Calculated properties

| Formula | Symmetry | Theory | Volume [Å³ per atom] | experiment |
|---|---|---|---|---|
| CsC$_{2}$N$_{7}$O$_{6}$ | P-1 | r2SCAN | 14.8 | volume 14.18 Å³/atom (100 K, diffraction) |
| Rb$_{2}$TlI$_{3}$ | C2/m | r2SCAN+rVV10 | 46.4 | - |